Simulation summary

compound & symmetry & system & method & remark & atomic volume [Å3/atom] & experimental value \\
\hline
Hf3ZrO8 & R-3m & at 15 GPa & DFT-r2SCAN & - & 10.2 & - \\
Cu2InAlO4 & P2/m & - & MACE-MPA-0 (machine-learned potential) & - & 12.3 & - \\
Pd6Au5Ag & No. 10 & - & DFT-HSE06 & - & 16.2 & - \\
ScTa5 & No. 8 & at p = 1 GPa & DFT-HSE06 & - & 18.9 & - \\
LaYCu2O4 & P-3m1 & - & SCAN & - & 16.6 & - \\
TaWGe & P-62m & - & DFT-PBEsol & - & 15.7 & - \\
NbNi4Co & No. 216 & - & DFT-PBEsol & - & 11.5 & - \\
WPt4Cu3 & No. 139 & - & EAM (force field) & - & 13.8 & - \\
Ni4PdAl3 & No. 123 & - & DFT-PBEsol & - & 11.9 & - \\
PbPtN & No. 131 & - & DFT (LDA) & - & 18.6 & - \\
C12H6Se6 & C2/c & at 6 GPa & PET-OMat-S+D3(BJ) (machine-learned potential) & - & 11.6 & C12H6Se6 (C2/c) at ambient pressure: volume = 16.01 Å³/atom (295 K, diffraction) \\
LaNi2N4 & No. 88 & - & DFT-HSE06 & - & 11.7 & - \\
Li2CdSn & No. 216 & - & DFT-PBEsol & - & 18.8 & - \\
CoFe3Ni4 & No. 123 & - & DFT-PBEsol & - & 10.7 & - \\
V4RhPt & No. 216 & (001) biaxial strain, ε = +1.2% & PET-OMAD-S (machine-learned potential) & - & 13.2 & - \\
hexagonal BN & - & +1% [1-100] uniaxial strain & r2SCAN+rVV10 & - & 8.9 & unstrained BN (P63/mmc): volume = 9.04 Å³/atom (diffraction) \\
GeNi6Ga & No. 123 & - & MACE-MPA-0 (machine-learned potential) & - & 11.5 & - \\
KSrCO3F & No. 187 & (0001) biaxial strain, ε = -1% & WC & - & 15.6 & unstrained KSrCO3F (P-6m2): volume = 16.07 Å³/atom (293 K, diffraction) \\
CaZn & No. 62 & - & MACE-MPA-0 (machine-learned potential) & - & 26.5 & - \\
C2Cl16Si6 & P-1 & at 4.5 GPa & r2SCAN+D3(BJ) & - & 20.3 & - \\
Nb3W2Mo2 & No. 166 & - & DFT-HSE06 & - & 16.4 & - \\
MoIrNi & No. 11 & (001) biaxial strain, ε = -1.5% & SevenNet-l3i5 (machine-learned potential) & doubtful: it relaxed to a cell whose proportions differ from the given one's by over 8% & 13.6 & - \\
LaY2O4 & No. 63 & (001) biaxial strain, ε = -1.5% & DFT-HSE06 & - & 14.4 & - \\
cubic CaVO3 & No. 221 & - & optB88-vdW & doubtful & 10.9 & - \\
Mg4TeSeS10 & No. 2 & - & PET-MAD-S 1.6 (machine-learned potential) & - & 21.5 & - \\
rock-salt ZrN & No. 225 & - & DFT (LDA) & - & 11.6 & volume = 11.99 Å³/atom (diffraction) \\
HfCoGe & No. 62 & +1.5% [010] uniaxial strain & BEEF-vdW & - & 15.4 & - \\
SrPdCl6 & No. 166 & - & r2SCAN+D3(BJ) & - & 24.8 & - \\
Zr4Ir3RhPt4Zn4 & No. 215 & - & SCAN+rVV10 & - & 15.6 & - \\
C7H5NTe5 & No. 2 & - & r2SCAN+D3(BJ) & - & 17.1 & - \\
CoNiAl2 & No. 51 & - & DFT-r2SCAN & - & 11.5 & - \\
Ca3GeO & No. 74 & +2.25% [010] uniaxial strain & DFT-r2SCAN & - & 21.2 & unstrained Ca3GeO (Pm-3m): volume = 21.14 Å³/atom (diffraction) \\